We ran MACE-MPA-0 (machine-learned potential) on tetragonal Pd2Pt5Cd (space group I4/mmm, #139) and found that its modulus of rigidity (Hill average) is 59.53 GPa, its Young's modulus (Voigt–Reuss–Hill average) is 161.4 GPa, its elastic stiffness coefficient c11 is 234.0 GPa, its elastic stiffness coefficient c12 is 162.5 GPa, its elastic stiffness coefficient c13 is 162.5 GPa and its elastic stiffness coefficient c33 is 238.6 GPa.

When rhombohedral Ca4SSe3 (space group R-3m, #166) is calculated with DFT (r2SCAN), the modulus of rigidity (Hill average) is 37.56 GPa, the Young's modulus (Voigt–Reuss–Hill average) is 91.51 GPa, the elastic stiffness coefficient c11 is 101.7 GPa, the elastic stiffness coefficient c12 is 27.29 GPa and the elastic stiffness coefficient c13 is 33.55 GPa.

We ran DFT (PBEsol) on orthorhombic lanthanum yttriate (LaYO3) (space group Imma, #74) and found that its modulus of rigidity (Hill average) is 58.34 GPa, its Young's modulus (Voigt–Reuss–Hill average) is 153.2 GPa, its Poisson's ratio (Voigt–Reuss–Hill average) is 0.313, its longitudinal wave velocity of the polycrystalline aggregate is 5.950 km s⁻¹ and its transverse wave speed c_T in a polycrystalline solid is 3.104 km s⁻¹.

When monoclinic Au8Pd3 (space group C2/m, #12) is calculated with SevenNet-0 (machine-learned potential), the modulus of rigidity (Hill average) is 21.42 GPa, the Young's modulus (Voigt–Reuss–Hill average) is 61.20 GPa, the Poisson's ratio (Voigt–Reuss–Hill average) is 0.429, the longitudinal wave velocity of the polycrystalline aggregate is 3.227 km s⁻¹, the transverse wave speed c_T in a polycrystalline solid is 1.141 km s⁻¹ and the θ_D from elastic constants is 149.0 K.

We ran vdW-DF-cx on rhombohedral InBiCl6 (space group R-3, #148) and found that its modulus of rigidity (Hill average) is 14.64 GPa, its Young's modulus (Voigt–Reuss–Hill average) is 37.48 GPa, its elastic stiffness coefficient c11 is 46.95 GPa, its elastic stiffness coefficient c12 is 16.87 GPa and its elastic stiffness coefficient c13 is 21.11 GPa.

We ran MACE-MPA-0 (machine-learned potential) on YTaN2O (space group P21/c) and found that its modulus of rigidity (Hill average) is 77.19 GPa, its Young's modulus (Voigt–Reuss–Hill average) is 202.5 GPa, its Poisson's ratio (Voigt–Reuss–Hill average) is 0.312, its longitudinal wave velocity of the polycrystalline aggregate is 5.894 km s⁻¹, its transverse wave speed c_T in a polycrystalline solid is 3.084 km s⁻¹ and its θ_D from elastic constants is 438.6 K.

When orthorhombic Al5ZnHf6 (space group Cmmm, #65) is calculated with PET-OMat-S (machine-learned potential), the modulus of rigidity (Hill average) is 48.30 GPa, the Young's modulus (Voigt–Reuss–Hill average) is 125.2 GPa, the Poisson's ratio (Voigt–Reuss–Hill average) is 0.296, the longitudinal wave velocity of the polycrystalline aggregate is 4.209 km s⁻¹, the transverse wave speed c_T in a polycrystalline solid is 2.266 km s⁻¹ and the θ_D from elastic constants is 283.8 K.

We ran MACE-MPA-0 (machine-learned potential) on tetragonal Zn2Pt2La (space group P4/mmm, #123) and found that its modulus of rigidity (Hill average) is 29.36 GPa, its Young's modulus (Voigt–Reuss–Hill average) is 79.95 GPa, its elastic stiffness coefficient c11 is 136.4 GPa, its elastic stiffness coefficient c12 is 46.54 GPa, its elastic stiffness coefficient c13 is 87.27 GPa and its elastic stiffness coefficient c33 is 199.3 GPa.

We ran DFT (PBEsol) on trigonal ZnHg3S2Se2 (space group P3m1, #156) and found that its modulus of rigidity (Hill average) is 16.05 GPa, its Young's modulus (Voigt–Reuss–Hill average) is 43.97 GPa, its elastic stiffness coefficient c11 is 73.13 GPa, its elastic stiffness coefficient c12 is 45.63 GPa, its elastic stiffness coefficient c13 is 42.50 GPa and its elastic stiffness coefficient c33 is 103.0 GPa.

When monoclinic AlPSe (space group P2_1/m, #11) is calculated with MACE-MPA-0+D3(BJ) (machine-learned potential), the modulus of rigidity (Hill average) is 13.25 GPa, the Young's modulus (Voigt–Reuss–Hill average) is 34.01 GPa and the Poisson's ratio (Voigt–Reuss–Hill average) is 0.284.

We ran LDA+U on magnesium monoxide (MgO) and found that its modulus of rigidity (Hill average) is 136.1 GPa, its Young's modulus (Voigt–Reuss–Hill average) is 324.4 GPa, its elastic stiffness coefficient c11 is 333.5 GPa, its elastic stiffness coefficient c12 is 96.74 GPa and its elastic stiffness coefficient c44 is 149.3 GPa. In the lab, MgO (Fm-3m) shows a shear modulus of 130.2 GPa (periclase (rocksalt), 298 K, adiabatic), a Young's modulus of 305 GPa (ceramic), a C11 of 286 GPa (single crystal, 293 K, ultrasonic), a C12 of 95.1 GPa (rock salt, single crystal, 300 K, Brillouin light scattering with XRD) and a C44 of 155 GPa (periclase, single crystal, 298 K, adiabatic).

We ran MACE-MPA-0 (machine-learned potential) on Ba3La6CoNi2 (space group P-31m) and found that its modulus of rigidity (Hill average) is 3.84 GPa, its Young's modulus (Voigt–Reuss–Hill average) is 10.74 GPa, its elastic stiffness coefficient c11 is 30.96 GPa, its elastic stiffness coefficient c12 is 16.29 GPa, its elastic stiffness coefficient c13 is 10.07 GPa and its elastic stiffness coefficient c33 is 28.12 GPa.

We ran PET-OMat-S (machine-learned potential) on HfPtIn5 (space group P4/mmm) and found that its modulus of rigidity (Hill average) is 21.65 GPa, its Young's modulus (Voigt–Reuss–Hill average) is 59.32 GPa, its elastic stiffness coefficient c11 is 118.4 GPa, its elastic stiffness coefficient c12 is 41.60 GPa, its elastic stiffness coefficient c13 is 66.69 GPa and its elastic stiffness coefficient c33 is 98.93 GPa.

When hexagonal BiHgBa (space group P6_3/mmc, #194) is calculated with MACE-MPA-0 (machine-learned potential), the modulus of rigidity (Hill average) is 4.41 GPa, the Young's modulus (Voigt–Reuss–Hill average) is 12.50 GPa, the elastic stiffness coefficient c11 is 34.43 GPa, the elastic stiffness coefficient c12 is 32.08 GPa, the elastic stiffness coefficient c13 is 18.33 GPa and the elastic stiffness coefficient c33 is 28.97 GPa.

We ran GFN1-xTB (tight binding) on hexagonal SnGe (space group P6_3mc, #186) and found that its modulus of rigidity (Hill average) is 23.97 GPa, its Young's modulus (Voigt–Reuss–Hill average) is 64.03 GPa, its Poisson's ratio (Voigt–Reuss–Hill average) is 0.336, its H_V (empirical estimate) is 3.619 GPa, its longitudinal wave velocity of the polycrystalline aggregate is 4.152 km s⁻¹ and its transverse wave speed c_T in a polycrystalline solid is 2.065 km s⁻¹.

We ran SevenNet-l3i5 (machine-learned potential) on trigonal Ni2PbF6 (space group P-31m, #162) and found that its modulus of rigidity (Hill average) is 25.77 GPa, its Young's modulus (Voigt–Reuss–Hill average) is 69.41 GPa, its elastic stiffness coefficient c11 is 116.2 GPa, its elastic stiffness coefficient c12 is 63.83 GPa, its elastic stiffness coefficient c13 is 58.85 GPa and its elastic stiffness coefficient c33 is 90.44 GPa.

We ran PET-MAD-S 1.6 (machine-learned potential) on tetragonal Ga3LiCa (space group I-4m2, #119) (on the lattice of CaZnGa3) and found that its modulus of rigidity (Hill average) is 37.18 GPa, its Young's modulus (Voigt–Reuss–Hill average) is 90.20 GPa, its elastic stiffness coefficient c11 is 97.57 GPa, its elastic stiffness coefficient c12 is 24.53 GPa, its elastic stiffness coefficient c13 is 31.18 GPa and its elastic stiffness coefficient c33 is 103.2 GPa.

When trigonal HgCdSSe (space group P3m1, #156) is calculated with DFT (PBEsol), the modulus of rigidity (Hill average) is 14.99 GPa, the Young's modulus (Voigt–Reuss–Hill average) is 41.25 GPa, the elastic stiffness coefficient c11 is 76.91 GPa, the elastic stiffness coefficient c12 is 48.15 GPa, the elastic stiffness coefficient c13 is 39.95 GPa and the elastic stiffness coefficient c33 is 88.60 GPa.

We ran DFT (PBEsol) on orthorhombic SnPb2S3 (space group Pmmn, #59) and found that its modulus of rigidity (Hill average) is 28.93 GPa, its Young's modulus (Voigt–Reuss–Hill average) is 73.54 GPa, its energy difference ΔE with respect to the Immm phase is 1.46 meV/atom, its Poisson's ratio (Voigt–Reuss–Hill average) is 0.271, its longitudinal wave velocity of the polycrystalline aggregate is 3.640 km s⁻¹ and its transverse wave speed c_T in a polycrystalline solid is 2.040 km s⁻¹.

We ran PET-OMAD-S (machine-learned potential) on cubic RhV7 (space group Im-3m, #229) and found that its modulus of rigidity (Hill average) is 50.54 GPa, its Young's modulus (Voigt–Reuss–Hill average) is 139.4 GPa, its elastic stiffness coefficient c11 is 312.2 GPa, its elastic stiffness coefficient c12 is 132.6 GPa, its elastic stiffness coefficient c44 is 33.71 GPa and its Poisson's ratio (Voigt–Reuss–Hill average) is 0.379.

When 1T-platinum disulphide is calculated with rev-vdW-DF2, the modulus of rigidity (Hill average) is 39.60 GPa, the Young's modulus (Voigt–Reuss–Hill average) is 94.82 GPa, the elastic stiffness coefficient c11 is 209.9 GPa, the elastic stiffness coefficient c12 is 62.67 GPa and the elastic stiffness coefficient c13 is 29.38 GPa.

We ran PET-OMat-S (machine-learned potential) on fcc titanium and found that its modulus of rigidity (Hill average) is 34.29 GPa, its Young's modulus (Voigt–Reuss–Hill average) is 90.74 GPa, its elastic stiffness coefficient c11 is 116.0 GPa, its elastic stiffness coefficient c12 is 70.13 GPa, its elastic stiffness coefficient c44 is 44.88 GPa and its Poisson's ratio (Voigt–Reuss–Hill average) is 0.323. In experiments on Ti (P63/mmc), the Young's modulus is 107 GPa (in tension). In experiments on Ti (hcp, P63/mmc), the Poisson's ratio is 0.33. In experiments on Ti (α (hcp), P63/mmc), the shear modulus is 45.6 GPa (293 K).

When cubic Cu4RhNb (space group F-43m, #216) is calculated with SevenNet-l3i5 (machine-learned potential), the modulus of rigidity (Hill average) is 55.80 GPa, the Young's modulus (Voigt–Reuss–Hill average) is 152.9 GPa, the elastic stiffness coefficient c11 is 274.9 GPa, the elastic stiffness coefficient c12 is 155.8 GPa, the elastic stiffness coefficient c44 is 53.43 GPa and the Poisson's ratio (Voigt–Reuss–Hill average) is 0.370.

We ran PET-MAD-S 1.6 (machine-learned potential) on monoclinic SnCdCu2S2Se2 (space group Pc, #7) and found that its modulus of rigidity (Hill average) is 21.76 GPa, its Young's modulus (Voigt–Reuss–Hill average) is 58.51 GPa, its maximum zone-centre vibrational frequency of the computational cell is 317.8 cm⁻¹, its energy difference ΔE with respect to the Fmm2 ordered configuration is -2.158 meV/atom, its Poisson's ratio (Voigt–Reuss–Hill average) is 0.344 and its longitudinal wave velocity of the polycrystalline aggregate is 4.168 km s⁻¹.